At the MS-B86bl level, NbVPt2 (P4/mmm, no. 123) shows an electronic density of states near the Fermi level (within about 0.2 eV) of 0.583 states/eV per atom and an average vF of 5.260 10⁵ m/s.
At the PET-MAD-S 1.6 (machine-learned potential) level, Na3HgF6 (R3, no. 146) (pressurized to 8 GPa) shows a lowest ω_opt(Γ) (< 0 if imaginary) of 110.2 1/cm.
At the DFT-HSE06 level, AlAsO4 (Cmmm, no. 65) shows a me* of 0.33 m_e.
At the PET-OMAD-S (machine-learned potential) level, SnSi3 (P2/m, no. 10) shows an average volume per atom of 23.2 Å³/atom.
According to TM, moganite (SiO2) (C2/c, no. 15) (biaxially strained by +3% in the (100) plane) has an average volume per atom of 12.7 Å³/atom. When unstrained SiO2 (C2/c) is measured, the volume is 12.67 Å³/atom (298 K, diffraction).
At the MACE-MPA-0 (machine-learned potential) level, K2SrMgBi2 (P-4m2, no. 115) shows a B0 of 19 GPa.
According to LC-ωPBE, zinc-blende SiGe (F-43m) (+3.6% biaxial strain in the (111) plane) has a calculated bandgap of 5.08 eV. Measurements on Si0.5Ge0.5 (alloy, amorphous) find an optical gap of 1.45 eV (film, hydrogenated a-Si,Ge:H, about 50 at.% Ge, glow discharge, Tauc plot).
According to CAM-B3LYP, In2Al3PAs4 (I-4m2, no. 119) (pressurized to 8 GPa) has a calculated lowest direct band-gap energy E_dir of 4.650 eV.
According to DFT-PBEsol, BeCd2SeTe2 (P3m1) has a c13 of 34.39 GPa, a c33 of 97.94 GPa, a c44 of 14.19 GPa, a ν_VRH of 0.379, a speed of sound (longitudinal, polycrystalline) of 3.347 km/s and an aggregate shear-wave velocity VS of 1.476 km/s.
At the DFT-r2SCAN level, PdCu4 (I4/m, no. 87) (uniaxial ε_[001] = +2.25%, ε⊥ = 0) shows a calculated bandgap of 0.00 eV.
According to rVV10, SeAsPO6F2 (P3, no. 143) has a harmonic mean of the directional hole effective masses of 3.888 m_e, a modulus of rigidity (Hill average) of 17.74 GPa, a polycrystalline Young's modulus (Hill) of 44.13 GPa, a largest normal-mode wavenumber at the simulation cell's Brillouin-zone center of 948.1 1/cm, a SeP2O6F2–SeAs2O6F2 mixing energy (P-3 endmembers as reference) of 2.153 meV per atom and a ν_VRH of 0.244.
According to DFT-PBEsol, KPdO6Br (P312, no. 149) has a c33 of 55.33 GPa, a c44 of 15.19 GPa, a ν_VRH of 0.290, a speed of sound (longitudinal, polycrystalline) of 4.904 km/s, an aggregate shear-wave velocity VS of 2.666 km/s and a Debye temperature from elastic wave velocities of 363.2 K.
According to r2SCAN+rVV10, CSe (P213) (remark: without LO-TO splitting) has a top zone-centre optical mode of 1029 1/cm.
At the DFT-HSE06 level, RbKCd2Sb2 (P-3m1) shows a calculated lowest direct band-gap energy E_dir of 0.742 eV.
At the MACE-MPA-0 (machine-learned potential) level, InGa3Sb3As (Pmm2, no. 25) (uniaxial [100] strain of -0.75%) (remark: without LO-TO splitting) shows a top zone-centre optical mode of 219 1/cm.
According to DFT-r2SCAN, HfNbMo (Imma, no. 74) has an electrical resistivity at 300 K of 24.4 μΩ·cm.